At the GGA-PBEsol level, MgCdHgS₃ in P4̄m2, No. 115 shows a directional harmonic mean hole mass ⟨1/m_h*⟩⁻¹ of 0.372 m_0, a G_VRH of 17.01 GPa, a VRH-averaged elastic modulus E of 46.58 GPa, a C11 of 89.78 GPa and a C12 of 38.27 GPa.
At the r²SCAN level, In₄PN₃ in Cm, No. 8 shows an average nearest-neighbor distance at the 4-coordinate N site of 2.213 Å.
At the GGA-PBEsol level, GdSnN in P4/nmm, No. 129 shows a formation energy of -0.8 eV per atom.
At the AM05 level, ZrCoGe₂Si₂ in R3m, No. 160 shows a formation energy of -0.4 eV per atom.
At the DFT-LDA level, GaSb₃SeTe₅ in Pm, No. 6 shows an average volume per atom of 29 Å³ per atom.
According to r²SCAN, Hf2MoPt in Fm-3m has a formation energy of -0.7 eV per atom.
At the PET-MAD-S 1.6 (machine-learned potential) level, barium hexafluoroplumbate(IV) (BaPbF₆) in R3̄m, No. 166 shows an average volume per atom of 16 Å³ per atom. Experimentally, it has a volume of 15.08 Å³/atom (diffraction).
According to r²SCAN, LiNbOsSi in F4̄3m, No. 216 has a calculated lowest direct band-gap energy E_dir of 1.708 eV.
At the r²SCAN level, dititanium carbide (Ti₂C) in P3̄m1, No. 164 shows a calculated band-gap energy of 0.0 eV.
At the HSE level, Si2CGe in P-4m2 (-1% uniaxial strain along [100]) shows a strain energy per atom of 1.144 meV/atom and a uniaxial stress (tension positive) of -2.446 GPa.
According to r²SCAN, LaZrCo2Sn2 in P-3m1 (on the lattice of LaZrCo2Ge2) has a N(E) within ~0.2 eV of E_F of 0.503 states/eV per atom.
At the r2SCAN+SOC level, Ta₈AlGaGe₂ in P422, No. 89 (+2.4% biaxial strain in the (001) plane) shows a N(E) within ~0.4 eV of E_F of 0.544 states/eV per atom, a strain energy per atom of 23.17 meV/atom and a mean in-plane stress σ_∥ (positive = tensile) of 8.974 GPa.
According to DD-PBE0, brownmillerite Sr2In2O5 in Ima2 (+1.2% biaxial strain in the (100) plane) has a calculated band-gap energy of 3.1 eV.
At the GGA-PBEsol level, Fe₆SbSi in P4/mmm, No. 123 shows an isotropic aggregate V_S of 2.980 km/s and an elastic-constant Debye temperature T_D of 439.4 K.
At the optB88-vdW level, CuIn₂SnBi in P3m1, No. 156 shows a N(E) within ~0.2 eV of E_F of 0.564 states/eV per atom.
At the AFQMC level, strontium dioxide (SrO₂) in Immm, No. 71 shows an E_coh of 4.478 eV per atom.
At the optPBE-vdW level, CsCl-type potassium hydride in Pm3̄m, No. 221 (-1.2% biaxial strain in the (001) plane) shows a strain energy per atom of 1.219 meV/atom and a mean in-plane stress σ_∥ (positive = tensile) of -0.679 GPa.
According to mBEEF, ZrTa₂NbSi₂ in Cm, No. 8 (remark: doubtful: it includes the strain energy of another functional's geometry) has a formation energy of -0.5 eV per atom.
At the r²SCAN level, K₂SrSnS₄ in I4̄2m, No. 121 (remark: without LO-TO splitting) shows a highest-frequency Γ mode without LO–TO splitting of 331 cm-1.
According to r2SCAN-L, ZrNiCu₄ in F4̄3m, No. 216 (on the lattice of ZrAuCu4) has a N(E) within ~0.2 eV of E_F of 0.462 states/eV per atom.
According to HSE, CdZnGeS₄ in I4̄, No. 82 has a conduction-band effective mass of 0.23 m_0.
According to HISS, WFe₄ in I4/mmm, No. 139 (remark: doubtful: it relaxed to a cell whose proportions differ from the given one's by over 8%) has an average volume per atom of 13 Å³ per atom.
At the MACE-MPA-0 (machine-learned potential) level, CaSc2Pt3 in P4/mmm shows an average volume per atom of 19 Å³ per atom.
According to r2SCAN+D3(BJ)-ATM, laitakarite (Bi₄Se₃) (-4.5% uniaxial strain along [1-100]) has an average volume per atom of 31 Å³ per atom. Measurements on unstrained Bi4Se3 (R-3m) find a volume of 30.08 Å³/atom (diffraction).
According to r²SCAN, Hf₂WSi₆ in C222, No. 21 has a N(E) within ~0.2 eV of E_F of 0.212 states/eV per atom.
At the EAM (force field) level, TiNi2 in Fd-3m (+0.8% uniaxial strain along [001]) shows a lowest optical-branch frequency at the BZ center (negative for an imaginary mode) of 82.80 cm-1.
At the DFT-LDA level, BaCuGe in P-6m2 shows a N(E) within ~0.2 eV of E_F of 0.816 states/eV per atom and a mean carrier speed at the Fermi energy of 3.534 10⁵ m/s.
At the r2SCAN+rVV10 level, α-plumbous oxide in P4/nmm, No. 129 (+1.6% uniaxial strain along [100], other dimensions held) (remark: without LO-TO splitting) shows a highest-frequency Γ mode without LO–TO splitting of 409 cm-1.
According to GGA-PBEsol, Mg₅O₂Te₃ in I4̄m2, No. 119 has a bulk modulus B_0 of 57 GPa.
According to PBEsol+D3, K₄AgCl₅ in R3̄m, No. 166 has a formation energy of -2.0 eV per atom.
According to mBJ, SrB2Se4 in Cccm has a conduction-band effective mass of 0.56 m_0.
At the HSE level, Na₂ZnGeTe₄ in I4̄, No. 82 shows an average volume per atom of 34 Å³ per atom.